At the r²SCAN level, Sc₃As₂Se (Immm) shows a volume of 20.5 A^3/atom.
According to r²SCAN, TiSn3O8 (Cmmm) has a volume of 11.7 A^3/atom.
According to r²SCAN, AlGePN4 (I212121) has a volume of 10.2 A^3/atom.
At the r²SCAN+rVV10 level, BPH4 (Amm2) shows a volume of 10.0 A^3/atom.
At the r²SCAN level, InCuSeS (I2₁2₁2₁) shows a volume of 22.8 A^3/atom.
According to r²SCAN, CeBiNTe2 (P4/nmm) has a volume of 28.6 A^3/atom.
At the r²SCAN level, Pd5Ga2O8 (C2/m) shows a volume of 11.7 A^3/atom.
According to r²SCANh, Ta₂Cu₅LiTe₈ (P4̄m2) has a volume of 28.0 A^3/atom.
According to r²SCAN, VTaTi₂C₄ (I4̄m2) has a volume of 10.1 A^3/atom.
At the r²SCAN level, Zn₂MgY (Fm3̄m) shows a volume of 19.5 A^3/atom.
According to HSE06+D3, AgNO₃ (silver nitrate) (P2₁2₁2₁) has a volume of 13.1 A^3/atom. Experimentally, AgNO3 (Pbca) has a volume of 12.97 Å³/atom (diffraction).
According to r²SCAN+rVV10, GaCuGe₂P₄ (I4̄) has a volume of 19.2 A^3/atom.
At the optB86b-vdW level, PtSiS (P2₁3) shows a volume of 16.4 A^3/atom.
According to r²SCAN, Fe₅Zr (F4̄3m) has a volume of 13.6 A^3/atom.
According to HSE06+D3, KO2 (C2/c) has a volume of 17.5 A^3/atom. In experiments on KO2 (I4/mmm), the volume is 18.16 Å³/atom (diffraction).
According to r²SCAN, SnPd₄ScLuGe (P4/mmm) has a volume of 17.2 A^3/atom.
According to r²SCAN, ReNbCrBa₂KO₉ (P6₃mc) has a volume of 13.3 A^3/atom.
According to HSE06, SnGa₂ZnN₄ (Pc) has a volume of 12.3 A^3/atom.
According to r²SCAN, Li2Pd (P6/mmm) has a volume of 13.8 A^3/atom. In the lab, Li2Pd (P6/mmm) shows a volume of 14.09 Å³/atom (diffraction).
According to r²SCAN, Cu₄B₄TeSe₇ (P1) has a volume of 17.5 A^3/atom.
At the r²SCAN level, Mo₃O₆F₂ (P2/m) (without spin polarization) shows a volume of 13.6 A^3/atom.
At the r²SCAN+rVV10 level, ordered ZnSe₀.₇₅S₀.₂₅ (P4̄3m) shows a volume of 21.6 A^3/atom.
At the rev-vdW-DF2 level, As₂Te₂Se (P2₁) shows a volume of 28.5 A^3/atom.
According to r²SCAN, PtPd₃Li₄ (P6̄m2) has a volume of 13.7 A^3/atom.
At the r²SCAN level, TiWO5 (Cm) shows a volume of 13.2 A^3/atom.
According to r²SCAN, AlInMgO₄ (P2/m) has a volume of 11.1 A^3/atom.
According to r²SCAN, TaGe₂ (tantalum digermanide) (P6₂22) has a volume of 16.0 A^3/atom. When TaGe2 (P6222) is measured, the volume is 15.79 Å³/atom (diffraction).
According to r²SCAN, Al₃LaC₃ (P6₃/mmc) has a volume of 13.4 A^3/atom.
According to r²SCAN, InLa₂O (P4/nmm) has a volume of 27.1 A^3/atom.
According to r²SCAN, 2H-CuGaO2 (P63/mmc) has a volume of 10.9 A^3/atom. In the lab, CuGaO2 (R-3m) shows a volume of 11.32 Å³/atom (diffraction).
According to r²SCAN, Ti₂GeO₆ (P4₂/mnm) has a volume of 10.1 A^3/atom.
At the r²SCAN+rVV10 level, ordered Ga₀.₂₅Al₀.₇₅As (Pmn2₁) shows a volume of 22.7 A^3/atom.